Simulation summary

[DFT (PBEsol)] HfO₂ (Pca2₁, orthorhombic), +0.8% strain applied along the [010] axis: lattice constant a = 5.192 Å, lattice constant b = 5.038 Å, lattice constant c = 5.011 Å, density = 10.67 g/cm³, mean distance to the nearest neighbour = 2.059 Å, shortest distance from Hf to its first shell of neighbours = 2.032 Å [experiment: unstrained HfO2 (phase not stated): density 10.2 g/cm³]
[DFT (PBE)] Rh₂Sn (Pnma, orthorhombic): volume = 16.2 Å³/atom [experiment: volume 15.94 Å³/atom (diffraction)]
[Tersoff (force field)] Ge2Si (P3m1), -0.75% uniaxial strain along [11-20]: energy relative to the unstrained cell = 0.550 meV/atom, uniaxial stress, positive in tension = -1.080 GPa
[DFT (PBE)] MoFeB (Fmmm), +2% biaxial strain in the (001) plane: volume = 11.1 Å³/atom
[MACE-MPA-0 (machine-learned potential)] ScVIr₆B (F4̄3m, cubic): lowest optical phonon at the zone centre (negative if imaginary) = 71.49 cm⁻¹
[DFT (PBE)] NbMoN₂ (P3m1, trigonal), P = 8 GPa: density of states within about 0.2 eV of the Fermi level = 0.622 states/eV per atom
[SCAN] ZrTaSi4 (F222), on the lattice of TiTaSi4: density of states within about 0.2 eV of the Fermi level = 0.182 states/eV per atom
[DFT (PBE)] Ti₃Nb₃Al₂C₄ (P3m1, trigonal), -2% strain applied along the [112̄0] axis: density of states within about 0.4 eV of the Fermi level = 0.314 states/eV per atom
[DFT (PBE)] AlB₃N₄ (P3m1, trigonal), (112̄0) biaxial strain, ε = -2%: volume = 6.9 Å³/atom
[DFT (PBEsol)] Ag3AuCu2Sn2 (Pm): shortest distance from Ag to its first shell of neighbours = 2.695 Å, longest distance from Ag to its first shell of neighbours = 3.149 Å
[PET-OMat-S (machine-learned potential)] fluorite-type Al2Cu (Fm-3m), -3% biaxial strain in the (001) plane: energy relative to the unstrained cell = 14.06 meV/atom, mean in-plane stress, positive in tension = -4.839 GPa
[DFT (PBE)] rock-salt SrO (Fm-3m): mean electronic relative permittivity = 3.804, long-wavelength refractive index (mean over directions) = 1.950, birefringence (extraordinary less ordinary index) = 0.000 [experiment: electronic permittivity 3.45 (rock-salt), refractive index 1.87 (rock-salt, at 589 nm)]